We ran r²SCAN on Y$_{2}$Fe$_{2}$In [Cmmm, no. 65] and found that its D(E) averaged from about 0.4 eV below to about 0.4 eV above E$_{F}$ is 0.810 states/eV per atom.

When GdCuSi [P6$_{3}$/mmc, no. 194] is calculated with r²SCAN, the V/N is 19.1 A^3/atom.

When gallium phosphide [P4$_{2}$/mnm, no. 136] is calculated with MACE-MPA-0 (machine-learned potential), the V/N is 21.9 A^3/atom. As measured, GaP (F-43m) has a volume of 20.24 Å³/atom (diffraction).

When MnFeCo [Cmmm] (1 + 1 superlattice) is calculated with PBEsol, the net spin moment is 1.78 Bohr magnetons per atom.

We ran PET-OMat-S (machine-learned potential) on Hf$_{2}$TaWSi$_{2}$ [P2$_{1}$/m, no. 11] (periodic 4/4 multilayer) and found that its E$_{f}$ is -0.65 eV/atom.

We ran revTPSS on Sr4CdInSi2 [Pmm2] (1 + 1 superlattice) and found that its D(E) averaged from about 0.4 eV below to about 0.4 eV above E$_{F}$ is 0.605 states/eV per atom.

We ran PET-OMat-S+D3(BJ) (machine-learned potential) on tetragonal zirconium dioxide and found that its V/N is 11.3 A^3/atom. In experiments on it, the volume is 11.16 Å³/atom (diffraction).

We ran AM05 on delta-hafnium nitride and found that its computed E$_{g}$ is 0.00 eV. Experimentally, it has a band gap of 0 eV (a metal, no gap).

We ran SCAN on InN [P42/mnm] and found that its median optical excitation energy is 3.611 eV.

We ran HSE06 on BaHgO2 [R-3m] and found that its median optical excitation energy is 8.083 eV.

When zinc silicon phosphide [R3m, no. 160] is calculated with r²SCAN, the D(E) averaged from about 0.4 eV below to about 0.4 eV above E$_{F}$ is 0.113 states/eV per atom.

We ran LDA on NiPtAl$_{4}$ [P4/mmm, no. 123] (periodic 1/1 multilayer) and found that its D(E) averaged from about 0.4 eV below to about 0.4 eV above E$_{F}$ is 0.409 states/eV per atom.

We ran optPBE-vdW on W$_{8}$CoNi [P4/m, no. 83] (periodic 1/1 multilayer) and found that its computed E$_{g}$ is 0.00 eV.

We ran BLYP on TiCrAu$_{10}$ [Pmmm, no. 47] (periodic 1/1 multilayer) and found that its net spin moment is 0.40 Bohr magnetons per atom.

When YNiPtB$_{2}$C [Cmme, no. 67] (periodic 1/1 multilayer) is calculated with HISS+SOC, the D(E) averaged from about 0.4 eV below to about 0.4 eV above E$_{F}$ is 0.285 states/eV per atom.

We ran PET-OMAD-S (machine-learned potential) on In$_{2}$GaAlSb$_{2}$As$_{2}$ [Cm, no. 8] (periodic 2/2 multilayer) and found that its G$_{VRH}$ is 25.03 GPa, its E$_{Hill}$ is 64.49 GPa, its highest Γ-point phonon frequency of the simulation cell is 330.1 cm-1, its Poisson's ratio (Voigt–Reuss–Hill average) is 0.288, its Vickers hardness (empirical model) is 3.780 GPa and its isotropic aggregate V$_{P}$ is 3.997 km/s.

We ran HSE06 on CoNi$_{3}$Se$_{4}$ [P-43m, no. 215] (remark: doubtful) and found that its computed E$_{g}$ is 0.00 eV.

When SrCaIr$_{2}$O$_{6}$ [Amm2, no. 38] (periodic 1/1 multilayer) is calculated with HSE06, the D(E) averaged from about 0.4 eV below to about 0.4 eV above E$_{F}$ is 0.245 states/eV per atom.

We ran LDA (VWN) on Pt$_{5}$Ru [Cmmm, no. 65] and found that its D(E) averaged from about 0.4 eV below to about 0.4 eV above E$_{F}$ is 1.481 states/eV per atom.

We ran HSE06 on oP10-chromium tetraboride (remark: doubtful: it includes the strain energy of another functional's geometry) and found that its E$_{f}$ is -0.13 eV/atom.

We ran LDA on Fe$_{2}$In [P-3m1, no. 164] and found that its E$_{f}$ is 0.21 eV/atom.

We ran PBEsol on SSe2TeZn4 [I-4] (periodic 1/1 multilayer) and found that its E$_{f}$ is -0.62 eV/atom.

When molybdenum monoarsenide [I4$_{1}$md, no. 109] is calculated with mBEEF, the D(E) averaged from about 0.4 eV below to about 0.4 eV above E$_{F}$ is 0.623 states/eV per atom.

When Cs$_{2}$PdSb$_{2}$ [Cmcm, no. 63] is calculated with HSE06, the computed E$_{g}$ is 1.34 eV.

We ran r²SCAN+SOC on Ba$_{4}$GeP [P4/mmm, no. 123] (remark: doubtful: it includes the strain energy of another functional's geometry) and found that its E$_{f}$ is -0.82 eV/atom.

When Cd$_{4}$MgHgSe$_{4}$Te$_{2}$ [Pmn2$_{1}$, no. 31] (periodic 2/2 multilayer) is calculated with HSE06, the E$_{f}$ is -0.72 eV/atom.

We ran PBEsol on SrCaNb2O6 [P4/mmm] (2 + 2 superlattice) and found that its V/N is 12.8 A^3/atom.

When CsCu3KP2Rb [R3m, #160] (periodic 1/1 multilayer) is calculated with PET-OMat-S+D3(BJ) (machine-learned potential), the G$_{VRH}$ is 8.94 GPa, the E$_{Hill}$ is 24.13 GPa, the highest Γ-point phonon frequency of the simulation cell is 367.4 cm-1, the Poisson's ratio (Voigt–Reuss–Hill average) is 0.350, the isotropic aggregate V$_{P}$ is 3.018 km/s and the transverse sound velocity v$_{t}$ of the polycrystalline aggregate is 1.451 km/s.

We ran optB88-vdW on ZrCuSiP [P4/nmm] and found that its D(E) averaged from about 0.4 eV below to about 0.4 eV above E$_{F}$ is 0.193 states/eV per atom.

We ran MACE-MPA-0 (machine-learned potential) on NpGa2 [P6/mmm] (remark: doubtful: it relaxed to a cell whose proportions differ from the given one's by over 8%) and found that its E$_{f}$ is -0.18 eV/atom.

We ran r²SCAN+D3(BJ)-ATM on AuIn [P6$_{3}$/mmc, no. 194] and found that its V/N is 22.1 A^3/atom.

When La2Lu2SiGeO [P4/mmm] (2 + 2 superlattice) is calculated with r²SCAN, the D(E) averaged from about 0.4 eV below to about 0.4 eV above E$_{F}$ is 0.698 states/eV per atom.